Computed values

Q: What does DFT-PBE give for NiAs-type CuSn?
A: The density of states within about 0.2 eV of the Fermi level is 0.337 states/eV per atom and the mean Fermi velocity is 11.01 10⁵ m/s.

Q: What does rSCAN give for rock-salt barium telluride (uniaxially strained by -0.75% along [110])?
A: The calculated smallest direct gap is 2.264 eV.

Experimentally, unstrained NiSi3P4 (I-42m) has a volume of 17.22 Å³/atom (diffraction).
Task: estimate the PET-MAD-S 1.6+D3(BJ) (machine-learned potential) result for NiSi3P4 in I-42m (-1% biaxial strain in the (001) plane).
Answer: volume 16.8 Å³/atom

In the lab, unstrained CuAlO2 (delafossite, R-3m) shows a = 2.854, c = 16.926 Å (single crystal, hexagonal setting, single-crystal X-ray diffraction) and a density of 5.06 g/cm³.
Q: What does DFT-PBEsol give for delafossite CuAlO2 in R-3m (-0.75% uniaxial strain along [11-20])?
A: The lattice constant c is 16.94 Å, the density is 5.149 g/cm³, the mean distance to the nearest neighbour is 1.868 Å, the shortest distance from Al to its first shell of neighbours is 1.902 Å, the longest distance from Al to its first shell of neighbours is 1.911 Å and the mean transverse strain is 0.128 %.

Task: estimate the LDA (VWN) result for wurtzite aluminum nitride in No. 186.
Answer: hole mass (harmonic mean over directions) 0.669 m_e

Q: What does DFT-PBEsol give for ordered Zr₀.₇₅Ti₀.₂₅N in No. 221?
A: The density of states within about 0.2 eV of the Fermi level is 0.384 states/eV per atom.

Task: estimate the hybrid DFT (HSE06) result for CuAu-ordered Ga₀.₅Al₀.₅As in No. 115.
Answer: calculated band gap 1.84 eV

When ZnSe (zincblende, F-43m) is measured, the hole mass is 0.6 m_e.
Q: What does DFT-PBE give for wurtzite ZnSe in P63mc?
A: The hole mass (harmonic mean over directions) is 0.260 m_e.